Crystal; Space group; Case; Method; Shear modulus [GPa]; Young's modulus [GPa]; measured
Ge1 Sn3 Te4; R3m, rhombohedral; -; r²SCAN; 19; 46; -
Cu3 O11 Ta3 Ti1; R-3c, rhombohedral; -; r2SCAN+U; 48; 134; -
Ge1 Mg2 S4; Fd-3m, cubic; -; r2SCAN+rVV10; 42; 107; -
Nb2Mo2SiC3; P63/mmc; -; r²SCAN; 144; 365; -
Ga2 In2 Mg1 O7; P63mc, hexagonal; -; r²SCAN; 72; 192; -
Ge3 Mg1 Te4; R-3m, rhombohedral; -; r2SCAN+rVV10; 37; 91; -
Cu1 O1; P4/mbm, tetragonal; -; r2SCAN+U; 38; 106; Cu1 O1 (C2/c): shear modulus = 47 GPa (polycrystal, measured elastic data extrapolated to full density), Young's modulus = 125 GPa (polycrystal, measured elastic data extrapolated to full density)
alpha-MoO3; -; -; r²SCAN; 38; 88; -
C15 LuCo2; -; nonmagnetic calculation; r²SCAN; 61.5; 164; -
As2 S2 Se1; P21/c, monoclinic; -; r2SCAN+rVV10; 15; 37; -
Li2 Ni1 Si1; P42/mmc, tetragonal; -; r²SCAN; 53; 133; -
Al3 Ga2 La2 O12 Y1; I41/acd, tetragonal; -; r²SCAN; 94; 238; -